Calculated properties

## WMoS₂Se₂, two-dimensional crystal
PBE results
minimum optical phonon frequency ω_min at the Γ point (imaginary modes negative): 113.6 1/cm

## Li2CuO2 (space group C2/c)
LDA results
D_calc: 3.763 g/cc
average nearest-neighbor distance ⟨dNN⟩: 1.872 Å
a: 4.720 Å
length of lattice vector b: 9.034 Å
length of lattice vector c: 4.628 Å
conventional-cell β: 101.8 degrees
experiment: Li2CuO2 (Immm): density 3.68 g/cm³ (single crystal, X-ray diffraction)

## β′-AuZn
PBEsol results
density of states within about 0.2 eV of the Fermi energy: 0.233 states/eV per atom
average Fermi velocity: 15.23 10⁵ m/s
isotropic shear modulus μ (Hill approximation): 26.03 GPa
aggregate Young's modulus Y (VRH): 73.64 GPa
C11: 152.8 GPa
C12: 139.2 GPa
experiment: C11 147.4 GPa (single crystal, experiment), C12 133.9 GPa (single crystal, experiment)

## AuAl₃ (space group Fm3̄m)
PET-OMAD-S (machine-learned potential) results
enthalpy of formation: -0.03 eV/atom

## Sn₃SSe₅ (space group R3), biaxially strained by -0.75% in the (0001) plane
HSE06@PBE results
theoretical lowest direct bandgap: 1.391 eV
experiment: unstrained Sn3SSe5 (alloy, P-3m1): optical gap 1.41 eV (300 K, piezoreflectance)

## Mo₄Cr₄CN₇ (space group P3m1), biaxially strained by +0.8% in the (0001) plane
PET-MAD-S 1.6 (machine-learned potential) results
strain energy Es: 2.291 meV atom⁻¹
mean in-plane stress (negative in compression): 5.171 GPa

## Ni₆Si₂Ge (space group P6̄), 10 GPa
r2SCAN results
mean atomic volume: 10.6 Å³/atom

## rock-salt SrTe (space group Fm3̄m)
PBEsol results
mean atomic volume: 36.2 Å³/atom

## Ti₃Bi (space group P6₃/mmc)
r2SCAN results
remark: doubtful: differences from other cells or methods may come from unequal k-meshes, smearings or other settings; without LO-TO splitting
maximum zone-center phonon frequency (no LO-TO splitting): 254 1/cm

## MgCoO₂ (space group P3m1)
rigid-ion Morse (force field) results
remark: not the ground state
mean atomic volume: 12.0 Å³/atom

## TaCuAl (space group Cmmm)
MACE-MPA-0 (machine-learned potential) results
remark: without LO-TO splitting
maximum zone-center phonon frequency (no LO-TO splitting): 314 1/cm

## ZrPt₂Se₆ (space group P3̄m1), +1% strain applied along the [11̄00] axis
PBE+D3(BJ) results
density of states within about 0.2 eV of the Fermi energy: 0.150 states/eV per atom
strain energy Es: 0.800 meV atom⁻¹
uniaxial stress (tension positive): 1.201 GPa

## SrLuAl₄Ge₄ (space group P2/m)
r2SCAN results
remark: doubtful: it includes the strain energy of another functional's geometry
enthalpy of formation: -0.43 eV/atom

## cuprite Cu₂O, biaxially strained by +2.4% in the (111) plane
PBEsol results
remark: without LO-TO splitting
maximum zone-center phonon frequency (no LO-TO splitting): 659 1/cm
experiment: unstrained Cu2O (cuprite, Pn-3m): highest zone-centre phonon 605 cm⁻¹ (single crystal, infrared reflectance with Kramers-Kronig transformation)

## tetragonal BaO2 (space group I4/mmm), -1.5% uniaxial strain along [110]
PBE results
hole effective mass mh* harmonically averaged over directions: 2.909 m_0
strain energy Es: 1.386 meV atom⁻¹
uniaxial stress (tension positive): -1.798 GPa

## LaAlO₃ (space group R3m)
PBE+D3(BJ) results
enthalpy of formation: -2.46 eV/atom
experiment: La2Al2O6 (R-3c): formation enthalpy -3588 kJ/mol (298 K)